With BEEF-vdW, we obtain for yttrium zirconium scandium phosphide (Y$_{2}$ZrScP$_{2}$) in Immm, no. 71 a density of states within about 0.4 eV of the Fermi level of 1.018 states/eV per atom.
With r2SCAN+D3(BJ), we obtain for S1 Se1 Te2 Zr2 in P3m1, no. 156 (remark: without LO-TO splitting) a highest zone-center phonon frequency of 307 cm⁻¹.
Calculations on intermetallic Ir$_{6}$Zn$_{3}$AlGa$_{2}$ in Immm, no. 71 with MS-B86bl yield a volume of 13.5 Å³ per atom.
Calculations on Br3 Cl1 P4 Se4 in Cm, no. 8 with r2SCAN+D3(BJ) (remark: without LO-TO splitting) yield a highest zone-center phonon frequency of 452 cm⁻¹.
With PET-OMAD-S (machine-learned potential), we obtain for intermetallic PtCu in Pmmn, no. 59 a bulk modulus of 208 GPa.
Calculations on Pt1 S2 Se1 Sn1 in C2/m, no. 12 (-1.5% isotropic strain within the (010) plane) with rVV10 yield a lowest optical phonon at the zone centre (negative if imaginary) of 26.72 cm⁻¹.
Calculations on ordered GeS$_{0.5}$Te$_{0.5}$ in Cm, no. 8 (+1.5% isotropic strain within the (100) plane) with B3PW91 yield a theoretical smallest direct gap of 1.282 eV.
Calculations on intermetallic Y$_{3}$Cu$_{2}$Al in P4/mmm, no. 123 with SevenNet-l3i5 (machine-learned potential) yield a formation energy of -0.31 eV per atom.
With TPSSh, we obtain for ordered Ga$_{0.5}$Al$_{0.5}$N in R-3m, no. 166 (external pressure of 4.5 GPa) a theoretical smallest direct gap of 4.050 eV.
Calculations on B1 Bi1 S4 Sr1 in C2/m, no. 12 (-2.4% isotropic strain within the (100) plane) with DFT-r2SCAN yield a lattice constant a of 14.72 Å, a lattice constant b of 6.051 Å, a lattice constant c of 7.410 Å, a density of 4.477 g/cm³, a mean distance to the nearest neighbour of 2.187 Å and a shortest distance from B to its first shell of neighbours of 1.788 Å.
Calculations on intermetallic AuSn$_{2}$ in Pnnm, no. 58 (+3% isotropic strain within the (010) plane) with PET-OMat-S (machine-learned potential) (remark: doubtful: it relaxed to a cell whose proportions differ from the given one's by over 8%) yield an energy relative to the unstrained cell of 5.468 meV/atom and a mean in-plane stress, positive in tension of 0.895 GPa.
Calculations on Fe2 I1 Na1 O6 in R3, no. 146 with DFT-PBEsol (remark: without LO-TO splitting) yield a highest zone-center phonon frequency of 639 cm⁻¹.
With SCAN+rVV10, we obtain for Li2BaS2 in I4/mmm a formation energy of -1.92 eV per atom.
Calculations on wurtzite AlAs in P63mc (+1.2% uniaxial strain along [0001]) with DFT-PBEsol yield a lowest optical phonon at the zone centre (negative if imaginary) of 68.66 cm⁻¹, a mean lattice thermal conductivity at 300 K of 60.10 W/(m K), a lattice thermal conductivity across the c axis at 300 K of 59.87 W/(m K), a lattice thermal conductivity along the c axis at 300 K of 60.55 W/(m K) and a mean lattice thermal conductivity at 300 K with a single isotope of each element of 60.10 W/(m K). In the lab, unstrained AlAs (F-43m) shows a thermal conductivity of 0.8 W/(cm K) (300 K). In the lab, unstrained AlAs (sphalerite, F-43m) shows a thermal conductivity of 84 W/(m K) (300 K).
Calculations on strontium manganese cobalt phosphide (SrMnCoP$_{2}$) in I-4m2, no. 119 with DFT-r2SCAN yield a density of states within about 0.2 eV of the Fermi level of 0.500 states/eV per atom.
With DFT (LDA), we obtain for gamma'-MoC (external pressure of 12 GPa) a density of states within about 0.2 eV of the Fermi level of 0.346 states/eV per atom.
Calculations on PbMnBr2I2 in C2/m with rVV10 yield a net magnetic moment of 0.83 μB per atom.
With DFT-r2SCAN, we obtain for sodium gallium indium chloride (NaGaIn$_{2}$Cl$_{6}$) in R-3, no. 148 a volume of 26.0 Å³ per atom.
Calculations on As1 Cs2 Mg2 Sb1 in P4mm, no. 99 with N12 yield a formation energy of -0.44 eV per atom.
With MACE-MPA-0+D3(BJ) (machine-learned potential), we obtain for Pt1 S3 Se1 Sn1 in Cm, no. 8 (remark: without LO-TO splitting) a highest zone-center phonon frequency of 333 cm⁻¹.
With DFT-PBEsol, we obtain for Mg3 S2 Se1 Te3 Zn3 in Cm, no. 8 (+1% [010] uniaxial strain) a lowest optical phonon at the zone centre (negative if imaginary) of 34.94 cm⁻¹, a mean electronic relative permittivity of 6.415 and a long-wavelength refractive index (mean over directions) of 2.533.
Calculations on cotunnite HfO$_{2}$ with PET-MAD-S 1.6 (machine-learned potential) yield a volume of 9.9 Å³ per atom. In experiments on HfO2 (P21/c), the volume is 11.53 Å³/atom (diffraction).
Calculations on francium thallium indium chloride (Fr$_{2}$TlInCl$_{6}$) in Fm-3m, no. 225 with DFT-PBEsol yield a volume of 33.3 Å³ per atom.
With DFT-HSE06, we obtain for LaLuSeS in Cm a volume of 23.6 Å³ per atom.